Simulation summary

Zn2Mo3O8 (P63mc) by HSEsol -> calculated band gap 3.0 eV; vs observed: band gap = 1.75 eV (polar hexagonal A2Mo3O8 (kamiokite type), single crystal, optical transmittance)
KGaSnSe4 (I222), on the r2SCAN+rVV10 structure by DD-RSH-CAM with spin-orbit coupling -> calculated band gap 3.3 eV; vs observed: KGaSnSe4 (β, monoclinic): band gap = 1.73 eV (composition K0.996Ga1.038Sn0.963Se4)
TlTaS3 (Pnma), on the r2SCAN structure by HISS -> calculated band gap 1.3 eV; vs observed: band gap = 0.78 eV (chain structure of edge-sharing double octahedra, powder, optical measurement)
corundum-type Mg4Ta2O9 (P-3c1), on the r2SCAN structure by r²SCAN0 -> calculated band gap 7.1 eV
cubic yttrium(III) oxide (Ia-3), on the r2SCAN structure by an optimally tuned hybrid with spin-orbit coupling -> calculated band gap 6.5 eV; vs observed: band gap = 5.6 eV (approximate value)
cotunnite-type lead dibromide (Pnma) by r²SCAN-L -> calculated band gap 3.4 eV; vs observed: band gap = 4.1 eV (8 K, two-photon excitation spectroscopy)
Fe2Ge3 (P-4c2) by PBE0 -> calculated band gap 0.3 eV
orthorhombic dysprosium ferrite by B3LYP (remark: 4f levels left out) -> calculated band gap 3.5 eV; vs observed: DyFeO3 (Pnma): band gap = 2.1 eV (nanostructure)
thallium bismuth ditelluride (R-3m), on the r2SCAN+rVV10 structure by G0W0@HSE06 -> calculated band gap 0.8 eV
NaBrO3 (P213) by HSE06 -> calculated band gap 6.6 eV; vs observed: optical gap = 4.85 eV (single crystal, fundamental absorption, indirect transitions, optical absorption)
pyrochlore yttrium dititanate, on the r2SCAN structure by r²SCAN with spin-orbit coupling -> calculated band gap 3.3 eV
tolbachite (CuCl2) (C2/m) by r²SCAN -> calculated band gap 1.2 eV